{"compound": "In2GaAlN4", "space_group": "P-42m", "system": "-2% biaxial strain in the (001) plane", "method": "r²SCAN", "calculated lowest direct bandgap [eV]": 1.192}
{"compound": "calcium copper phosphide (CaCu₄P₂)", "space_group": "R3̄m, rhombohedral", "method": "HSE06", "mean density of states in a window of roughly ±0.2 eV centred on EF [states/eV per atom]": 0.107}
{"compound": "LaNaOSe", "space_group": "P4/nmm", "method": "optB88-vdW", "atomic volume [Å3/atom]": 21.4}
{"compound": "GaSiSb", "space_group": "P3̄m1, trigonal", "system": "same cell size and shape as GaGeSb", "method": "LDA", "mean density of states in a window of roughly ±0.2 eV centred on EF [states/eV per atom]": 0.060}
{"compound": "Ti4N2AsSb", "space_group": "P-6m2", "method": "PBEsol", "calculated VBM–CBM gap [eV]": 0.00}
{"compound": "BaZrN2", "space_group": "P4/nmm", "system": "at 8 GPa", "method": "DD-PBE0", "calculated VBM–CBM gap [eV]": 1.93, "experiment": "BaZrN2 (P4/nmm) at ambient pressure: band gap 1.97 eV (polycrystal, optical absorption edge)"}
{"compound": "In3BP4", "space_group": "P-4m2", "method": "MACE-MPA-0 (machine-learned potential)", "isotropic shear modulus μ (Hill approximation) [GPa]": 27.97, "E_VRH [GPa]": 74.71, "elastic modulus C11 [GPa]": 121.3, "elastic modulus C12 [GPa]": 36.42, "elastic modulus C13 [GPa]": 66.07, "elastic modulus C33 [GPa]": 101.9}
{"compound": "Zn₂In intermetallic", "space_group": "Cmcm, orthorhombic", "method": "LDA", "mean density of states in a window of roughly ±0.2 eV centred on EF [states/eV per atom]": 0.315}
{"compound": "LiZrPdAl intermetallic", "space_group": "F4̄3m, cubic", "method": "vdW-DF-cx", "me* [m_e]": 0.92}
{"compound": "sodium lithium tantalum sulfide (Na₂LiTaS₄)", "space_group": "P4̄2m, tetragonal", "system": "uniaxial strain ε = -2% along [100]", "method": "PBEsol", "remark": "without LO-TO splitting", "highest Γ-point phonon frequency [cm⁻¹]": 443}
{"compound": "copper mercury tin sulfide (Cu₂HgSnS₄)", "space_group": "I4̄2m, tetragonal", "system": "(001) in-plane biaxial strain of +1.5%, no out-of-plane cell relaxation", "method": "r²SCAN", "total energy per atom referenced to zero strain [meV/atom]": 4.424, "avg. in-plane stress (+ = tension) [GPa]": 2.142}
{"compound": "Ag₅AuZn₄ intermetallic", "space_group": "C2, monoclinic", "method": "optB88-vdW", "calculated VBM–CBM gap [eV]": 0.00}
{"compound": "iridium rhodium silicide (IrRh₅Si₄)", "space_group": "C2/m, monoclinic", "method": "r²SCAN", "ρ [g cm⁻³]": 9.819, "⟨dNN⟩ [angstrom]": 2.402, "a-axis lattice constant [angstrom]": 12.29, "b lattice parameter [angstrom]": 3.962, "unit-cell parameter c [angstrom]": 6.858, "β (conventional cell) [°]": 123.9}
{"compound": "Au3InSb2", "space_group": "I4/mmm", "method": "TM", "mean density of states in a window of roughly ±0.2 eV centred on EF [states/eV per atom]": 0.402}
{"compound": "yttrium germanide (YGe₃)", "space_group": "Pm3̄m, cubic", "method": "PET-OMAD-S (machine-learned potential)", "bulk elastic modulus [GPa]": 80}
{"compound": "PdCu₂Al intermetallic", "space_group": "P4/mmm, tetragonal", "method": "MS2", "mean density of states in a window of roughly ±0.2 eV centred on EF [states/eV per atom]": 0.395, "⟨vF⟩ [10⁵ m/s]": 6.585}
{"compound": "NbSi", "space_group": "P213", "method": "r²SCAN", "ρ [g cm⁻³]": 6.263, "⟨dNN⟩ [angstrom]": 2.556, "a-axis lattice constant [angstrom]": 5.044, "shortest Nb–X distance (X any atom) [angstrom]": 2.556}
{"compound": "CdZnSeTe", "space_group": "P3m1, trigonal", "system": "ε_biax = -1.5% in the (0001) plane", "method": "r²SCAN", "total energy per atom referenced to zero strain [meV/atom]": 3.632, "avg. in-plane stress (+ = tension) [GPa]": -1.377}
{"compound": "indium gallium magnesium oxide (InGaMgO₄)", "space_group": "Imma, orthorhombic", "method": "r²SCAN", "atomic volume [Å3/atom]": 11.6}
{"compound": "Ta₃Mo₂Rh intermetallic", "space_group": "P4/mmm, tetragonal", "method": "PBEsol", "remark": "without LO-TO splitting", "highest Γ-point phonon frequency [cm⁻¹]": 250}
{"compound": "hafnium silicide (HfSi)", "space_group": "F4̄3m, cubic", "method": "SevenNet-l3i5 (machine-learned potential)", "relative total energy (Cmcm phase taken as zero) [meV/atom]": 1470}
{"compound": "MgTlO₆I", "space_group": "P312, trigonal", "system": "at 4 gigapascals", "method": "HSE06", "change in cell volume [%]": -2.734}
{"compound": "tetragonal Fe2B", "space_group": "I4/mcm", "method": "TM", "formation energy [eV atom⁻¹]": -0.35, "experiment": "formation enthalpy -71.13 kJ/mol (298 K)"}
{"compound": "RhCu₂Al₃ intermetallic", "space_group": "P4/mmm, tetragonal", "method": "HSE06", "calculated VBM–CBM gap [eV]": 0.00}